LaLuY2O6 in P3m1, 1 + 1 superlattice by MACE-MPA-0 (machine-learned potential) -> volume 14.2 Å³/atom
cubic Mn3InC in Pm-3m by r2SCAN meta-GGA (remark: doubtful: it includes the strain energy of another functional's geometry) -> formation energy 0.03 eV/atom
orthorhombic Ge2SeS in Pmc2_1 by DFT-LDA -> hole mass (harmonic mean over directions) 0.433 m_e
orthorhombic InGa2N3 in Imm2 by DFT (PBEsol) -> computed band gap 0.53 eV
K2SnGeSb2 in P3m1, 2 + 2 superlattice by r2SCAN meta-GGA -> density 4.112 g/cm³, mean distance to the nearest neighbour 3.062 Å, lattice constant a 4.292 Å, lattice constant c 25.97 Å, mean distance from Sn to its 3 nearest neighbours 2.873 Å, mean distance from Ge to its 3 nearest neighbours 2.788 Å
CsSnClIBr in Pmmm, 2 + 2 superlattice by AM05 -> formation energy -1.35 eV/atom
Ga2TeSe, nanosheet, two layers, parallel, Te over Ga by r²SCAN+D3(BJ) -> computed smallest direct gap 1.360 eV
WSeTe, sheet by HSE06@PBE (remark: doubtful) -> electron affinity 3.52 eV
tetragonal Ba2F2BrCl in P4mm, 1 + 1 superlattice by PBE+SOC (remark: doubtful) -> hole mass (harmonic mean over directions) 1.387 m_e
Mg3SbAs in P2/m, 1 + 1 superlattice by PET-MAD-S 1.6 (machine-learned potential) -> shear modulus (Hill average) 19.05 GPa, Young's modulus (Hill average) 50.58 GPa, Poisson's ratio (Hill average) 0.328, longitudinal speed of sound in a polycrystal 4.431 km/s, transverse speed of sound in a polycrystal 2.244 km/s, elastic Debye temperature 260.9 K
cubic AlLaO3 in Pm-3m by r2SCAN meta-GGA -> volume 10.9 Å³/atom; vs expt.: volume = 11.11 Å³/atom (diffraction)
monoclinic HfZrS2Se2 in Pm by PBE+D3(BJ) -> volume 23.1 Å³/atom
monoclinic SrPbBiTaO6 in Cm, 1 + 1 superlattice by HSEsol -> computed band gap 2.93 eV
CsRbCu2S4 in Amm2, 3 + 3 superlattice by PET-OMAD-S (machine-learned potential) -> formation energy -0.57 eV/atom
tetragonal Hf2SnSiO8 in I-4m2 by r2SCAN meta-GGA -> lattice constant a 6.679 Å, lattice constant c 6.377 Å, density 7.376 g/cm³, mean distance to the nearest neighbour 1.834 Å, mean distance from Hf to its 4 nearest neighbours 2.111 Å
GeSb2S4, nanosheet, two layers, parallel, S over a deeper S by rev-vdW-DF2 -> computed band gap 0.00 eV